Simulation summary

At the PBEsol level, the (110) surface plane of ZrPtGe in F-43m (film thickness 4.3 Å) shows a surface energy of 1.96 J m-2.

According to RPBE, a (100) film of MnAlGe (about 8 Å thick) has a work function of 4.32 eV.

According to PBE0@PBE, the (110) surface plane of chalcopyrite AgGaS2 (film thickness 8.2 Å) has a theoretical smallest direct gap of 3.461 eV. Experimentally, bulk AgGaS2 (I-42d) has a band gap of 2.73 eV.

According to PBEsol, AgRh in P4/mmm has a volumetric mass density of 11.55 g/cm³, an average nearest-neighbor distance of 2.692 Å, an average distance between Rh and its 12 nearest neighbours of 2.782 Å and an average distance between Ag and its 12 nearest neighbours of 2.782 Å.

According to r2SCAN, the (010) surface plane of Au2AgSn in Cmcm (film thickness 10.2 Å) has a work function of 4.58 eV.

According to PET-OMAD-S (machine-learned potential), ordered Si0.625Ge0.375 in P-43m has a Voigt–Reuss–Hill shear modulus of 47.28 GPa, a Young's modulus (Voigt–Reuss–Hill average) of 118.4 GPa, a ΔH_mix from the Fd-3m end members Si and Ge of 10.03 meV per atom, a VRH Poisson's ratio of 0.252, a Vickers hardness predicted by an empirical model of 7.140 GPa and a polycrystalline longitudinal elastic wave velocity vl of 6.331 km s⁻¹.

According to LDA, rock salt TiN (remark: doubtful: it includes the strain energy of another functional's geometry) has a ΔEf of -2.16 eV/atom. Experimentally, it has a formation enthalpy of -80.5 kcal/mol (face-centred cubic).

According to PBEsol, the (100) surface plane of orthorhombic NiGe (film thickness 8.0 Å) has an average nearest-neighbor distance of 2.349 Å, a vertical distance between the film's topmost and bottommost nuclei of 7.211 Å and a minimum nearest-neighbour distance of 2.310 Å.